First-principles data

| Crystal | Symmetry | System | Theory | Remark | Result | lab value |
|---|---|---|---|---|---|---|
| Ti2HfCN2 | Cm | neutral C vacancy, under -1.5% of biaxial strain in the (11-20) plane, 24-atom cell, from the pure elements | DFT-PBEsol | - | energy of formation 1.3 eV | - |
| Al4PAs2Sb | R3m | (11-20) surface, 10.2 Å film | SevenNet-0 (machine-learned potential) | - | surface energy σ 0.5 J/m2 | - |
| Na6ZnGe2 | C2/m, #12 | (010) slab, t_film = 10.4 Å | r2SCAN+D3(BJ) | - | density of states N(E) averaged over approximately EF ± 0.2 eV 0.198 states/eV per atom | - |
| Ag | R-3m | - | DFT-PBEsol | - | average volume per atom 17 Å³/atom | Ag (Fm-3m): volume 17.06 Å³/atom (diffraction) |
| MoSTe | P-3m1, #164 | Sb substituting for Te, on 1 of 8 sublattice sites | DFT-PBE | - | calculated HOMO-LUMO energy gap ΔEHL 0.000 eV | - |
| In2Ga2AlAs5 | R3m, #160 | - | PET-MAD-S 1.6 (machine-learned potential) | - | average volume per atom 25 Å³/atom | - |
| Li4CdP2 | R-3m | - | BLYP | - | K0 30 GPa | - |
| Hf3Zr2N5 | Immm, #71 | neutral Hf-site vacancy (site 1 of 2), 30 atoms/cell | rSCAN | - | density of states N(E) averaged over approximately EF ± 0.4 eV 0.254 states/eV per atom | - |
| chromium tribromide | R-3, #148 | isolated sheet, 2-layer | LAK | - | CBM depth below vacuum 4.8 eV | - |
| 4H-tin disulfide | - | - | PBE+D3(BJ) | - | CBM effective mass 0.37 m_e | - |
| Heusler VFe2Sn | - | Sb substituting for Sn, dopant: Sb, 12.5% | DFT-PBEsol | not the ground state | cell parameter a 5.922 Å; average of the 8 shortest interatomic distances from the doping site 2.522 Å; ΔV_atom/V_atom 0.475 % | - |
| TiCrH | Amm2, #38 | - | DFT-PBEsol | - | vt (polycrystal) 3.577 km/s; ΘD (elastic) 558.5 K | - |
| Al4P3Sb | Cm, #8 | - | DFT-PBE | - | mean P–neighbor distance (4 nearest neighbors) 2.413 Å | - |
| rock salt lanthanum arsenide | Fm-3m, #225 | neutral La-site vacancy, 54 atoms/cell | DFT-PBEsol | - | average outward relaxation of the first-neighbor shell around the defect 0.094 Å; largest host-atom relaxation distance 0.094 Å | - |
| HfZr2N3 | I4/mmm | Ta substituting for Hf, 1 in 5 | DFT (r2SCAN) | - | density of states N(E) averaged over approximately EF ± 0.4 eV 0.317 states/eV per atom | - |
| rock salt scandium phosphide | Fm-3m, #225 | - | rSCAN | doubtful: it includes the strain energy of another functional's geometry | formation energy -1.7 eV/atom | formation enthalpy -1.78 eV/atom (298 K, Knudsen effusion at 1767-2209 K) |
| Ga4AlP5 | I-4 | - | PET-OMAD-S (machine-learned potential) | - | Voigt–Reuss–Hill shear modulus 44.39 GPa; isotropic Young's modulus in the Voigt–Reuss–Hill (VRH) scheme 112.2 GPa; stiffness matrix element C11 129.0 GPa; stiffness matrix element C12 49.25 GPa; stiffness matrix element C13 59.30 GPa; stiffness matrix element C33 119.3 GPa | - |
| InAlPSb | R3m | - | DFT (LDA) | - | cell parameter a 4.187 Å; unit-cell parameter c 20.92 Å | - |
| SiGe3C2O2S2 | P1, #1 | - | DFT-PBE | - | CBM effective mass 0.44 m_e | - |
| Ga2Ge2O7 | C2/c | (001) surface, 9.3 Å film | SCAN | doubtful: it includes the strain energy of another functional's geometry | surface energy σ 1.1 J/m2 | - |
| Ge5Si3 | R3m, #160 | Mn substituting for Si (site 1 of 3), on 1 of 12 sublattice sites | DFT-PBE | doubtful: the moment doesn't fit the electron count, so bands are partly filled on this k-mesh | total magnetic moment per cell 3.15 μ_B; highest spin magnetic moment among all atomic sites 3.158 μ_B | - |
| sillimanite (Al2SiO5) | - | neutral Al-site vacancy (4-fold site), 32 atoms/cell | DFT-PBE | - | total magnetic moment per cell 3 μ_B; highest spin magnetic moment among all atomic sites 0.609 μ_B | - |
| MgScGaO4 | R3m, #160 | - | SevenNet-0 (machine-learned potential) | - | average volume per atom 12 Å³/atom | - |
| Pb5S4Se | C2/m | (010) surface, 6.4 Å film | rSCAN | - | ionisation energy 4.6 eV | - |
| rhombohedral antimony selenide | - | isolated sheet, 2-layer | PBE+D3(BJ) | - | mean NN distance 2.830 Å; thickness between the outermost atoms 16.28 Å; mean interlayer d-spacing 9.409 Å | - |
| NbZrN2 | P-6m2, #187 | (11-20) slab, t_film = 4.6 Å | DFT-PBEsol | - | work function Φ 3.7 eV | - |
| KNaH2 | - | (110) thin film, t_film ≈ 10 Å, surface ∥ parent {100}_cubic | DFT-PBE | - | CBM depth below vacuum 0.8 eV | - |
| hexagonal tungsten disilicide | - | neutral W-site vacancy, 27-atom supercell, W-rich conditions | DFT-PBEsol | doubtful: it includes the strain energy of another functional's geometry | energy of formation 2.3 eV | - |
| zinc blende ZnS | F-43m, #216 | (110) slab, t_film = 5.7 Å | PBE+D3(BJ) | - | CBM depth below vacuum 3.6 eV | electron affinity 3.8 eV ((110) face, photoemission ionisation energy minus band gap) |
| pyrite-type palladium diselenide | - | Br substituting for Se, on 1 of 16 sublattice sites | PET-MAD-S 1.6 (machine-learned potential) | doubtful: it includes the strain energy of another functional's geometry | ΔE_sub 0.3 eV | - |
| In2Ga2PAs3 | R3m | Hg substituting for In (next to 3 As and 1 P), 1 in 8 | DFT-PBE | doubtful: the moment doesn't fit the electron count, so bands are partly filled on this k-mesh | total magnetic moment per cell 0.630 μ_B; highest spin magnetic moment among all atomic sites 0.072 μ_B | - |
| titanium dioxide | P3_121, #152 | - | LAK | - | calculated VBM–CBM gap 4.0 eV | TiO2 (I41/amd): band gap 3.17 eV (powder, 295 K, diffuse reflectance) |